Calculated properties

GaN, +1% (0001) biaxial strain, out-of-plane dimension fixed by PET-OMAD-S (machine-learned potential) -> energy relative to the unstrained cell 3.175 meV/atom, mean in-plane stress, positive in tension 4.335 GPa
PbCdS₂ (P3m1, No. 156) by DFT-LDA (remark: doubtful: it includes the strain energy of another functional's geometry) -> energy of formation -0.52 eV per atom
CdO (F-43m), +2% biaxial strain in the (110) plane, other dimensions held by DFT-LDA -> energy relative to the unstrained cell 9.326 meV/atom, mean in-plane stress, positive in tension 4.524 GPa
Zn₃SSe₂ (I-4m2, No. 119) by revPBE+D3(BJ) -> elastic constant C33 84.51 GPa, elastic constant C44 35.47 GPa, Poisson's ratio (Hill average) 0.327, longitudinal speed of sound in a polycrystal 4.541 km/s, transverse speed of sound in a polycrystal 2.305 km/s, elastic Debye temperature 274.7 K
TaWMoP3 (P-6) by DFT (PBEsol) -> density of states within about 0.2 eV of the Fermi level 0.322 states/eV per atom, Drude plasma energy (mean over directions) 3.693 eV, Drude plasma energy (in the basal plane) 3.497 eV, Drude plasma energy (along c) 4.058 eV, resistivity times mean free path, ρλ (mean over directions) 19.01 10⁻¹⁶ Ω m², resistivity times mean free path, ρλ (in the basal plane) 20.29 10⁻¹⁶ Ω m²
NbSn₃S₈, freestanding sheet, biaxially strained in plane by +0.5% by DFT (PBE) -> work function 5.92 eV
rutile WO₂ (P4₂/mnm, No. 136) by WC (remark: doubtful) -> density of states within about 0.4 eV of the Fermi level 0.261 states/eV per atom
TiSnS4 (P-6m2) by optB88-vdW -> density of states within about 0.2 eV of the Fermi level 0.527 states/eV per atom
Ba₂AlTaO₆ (P4/mmm, No. 123), +1% (100) biaxial strain by HSE06@PBE -> calculated smallest direct gap 3.200 eV
MgCd3O4 (Amm2) by revTPSS -> calculated smallest direct gap 0.323 eV
Pb₂SnTi₃O₉ (P4/mmm, No. 123) by DFT (PBE) -> lattice constant a 3.962 Å, lattice constant c 11.88 Å, density 7.307 g/cm³, mean distance to the nearest neighbour 2.141 Å
In3GaSb4 (Pmm2) by MACE-MPA-0 (machine-learned potential) -> elastic Debye temperature 193.1 K
CuInS₂ (P6₃/mmc, No. 194) by HSE06 hybrid DFT -> calculated smallest direct gap 2.143 eV [lab value: CuInS2 (chalcopyrite, I-42d): band gap = 1.43 eV]
Fe₃Co₂Ni (P-3m1, No. 164) by DFT (PBE) -> density of states within about 0.2 eV of the Fermi level 1.213 states/eV per atom, spin polarisation near the Fermi level -76.23 %, largest spin moment on one atom 2.825 μB
CaCl₂, freestanding sheet by HSE06 hybrid DFT -> calculated smallest direct gap 7.528 eV
Pb₃ZrTi₂O₉ (Cmm2, No. 35), [010]–[100] shear strain: +4.5% by r2SCAN+rVV10 (remark: doubtful) -> mean electron mass 1.22 electron masses
MoN (P63/mmc), -1.6% biaxial strain in the (0001) plane by PET-OMAD-S (machine-learned potential) -> energy relative to the unstrained cell 9.648 meV/atom, mean in-plane stress, positive in tension -10.17 GPa
Fe₃CoNi₈ (P2/m, No. 10), uniaxial strain ε = +0.75% along [001] by MACE-MPA-0 (machine-learned potential) -> energy relative to the unstrained cell 0.448 meV/atom, uniaxial stress, positive in tension 1.693 GPa
Cu (P4₁32, No. 213) by rSCAN -> density of states within about 0.4 eV of the Fermi level 0.320 states/eV per atom
PdSb (F-43m, No. 216) by DFT (PBE) (remark: doubtful: it includes the strain energy of another functional's geometry) -> energy relative to the P63/mmc structure 399.1 meV/atom
Ni (Fd-3m, No. 227), under 4.5 GPa by MEAM (force field) -> volume 11.6 Å³ per atom [lab value: Ni (Fm-3m) at ambient pressure: volume = 10.94 Å³/atom (293 K, diffraction)]
TiMoN₂ (P3m1, No. 156), -1% (0001) biaxial strain by DFT (PBE) -> lattice constant a 2.847 Å, lattice constant c 11.17 Å, density 7.276 g/cm³, mean distance to the nearest neighbour 2.137 Å, shortest distance from Ti to its first shell of neighbours 2.115 Å, longest distance from Ti to its first shell of neighbours 2.172 Å
CsGeI₂Br (Pmm2, No. 25) by SCAN (remark: doubtful: it includes the strain energy of another functional's geometry) -> energy relative to the Pmmm order 11.93 meV/atom
diamond cubic Sn by DFT (PBE) -> volume 36.7 Å³ per atom [lab value: volume = 34.19 Å³/atom (diffraction)]